1. La3BiSe2 (space group P-3m1): vdW-DF2 mean atomic volume 33.9 Å3/atom
2. barium manganese arsenide (space group I4/mmm): LDA mean atomic volume 19.7 Å3/atom
3. ZrTaGaC (space group P63mc): PET-OMat-S (machine-learned potential) mean atomic volume 15.6 Å3/atom
4. beta-oxygen, +2% biaxial strain in the (0001) plane: r²SCAN+D3(BJ) (remark: doubtful: two programs disagree under rVV10) mean atomic volume 18.9 Å3/atom
5. nitrogen (space group Immm): rev-vdW-DF2 (remark: doubtful: two programs disagree under rev-vdW-DF2) mean atomic volume 21.8 Å3/atom
6. tin diselenide (space group Pa-3): LDA mean atomic volume 27.7 Å3/atom; vs observed: SnSe2 (P-3m1): volume = 25.73 Å³/atom (diffraction)
7. BaYTi2O6 (space group P4/mmm): MACE-MPA-0 (machine-learned potential) mean atomic volume 12.5 Å3/atom
8. NaAu3ZrTe4 (space group P-42m), -3.6% biaxial strain in the (100) plane: PET-MAD-S 1.6 (machine-learned potential) mean atomic volume 29.9 Å3/atom